{"formula": "Ge₂As₂Se₃S₂", "sg": "P3̄m1", "xc": "vdW-DF-cx", "cell volume per atom [Å^3/atom]": 21.3}
{"formula": "Cd₅B₃O₉Br", "sg": "Cm", "xc": "LDA", "cell volume per atom [Å^3/atom]": 12.2}
{"formula": "beryllium zirconium nitride BeZrN₂", "sg": "P3m1", "xc": "r²SCAN", "cell volume per atom [Å^3/atom]": 10.6}
{"formula": "ThCoSn intermetallic", "sg": "P6̄2m", "xc": "r²SCAN", "cell volume per atom [Å^3/atom]": 21.0}
{"formula": "AgAlSiTe4", "sg": "I-4", "xc": "r2SCAN+rVV10", "cell volume per atom [Å^3/atom]": 30.3}
{"formula": "barium magnesium phosphide Ba₅Mg₃₀P₇", "sg": "P4/mmm", "xc": "PBEsol", "cell volume per atom [Å^3/atom]": 23.9}
{"formula": "NbS2Cl2", "sg": "P-1", "measured": "NbS2Cl2 (C2/m): volume 21.90 Å³/atom (diffraction)", "xc": "r2SCAN+rVV10", "cell volume per atom [Å^3/atom]": 22.0}
{"formula": "potassium thallium fluoride KTlF₂", "sg": "Fm3̄m", "xc": "r²SCAN", "cell volume per atom [Å^3/atom]": 18.0}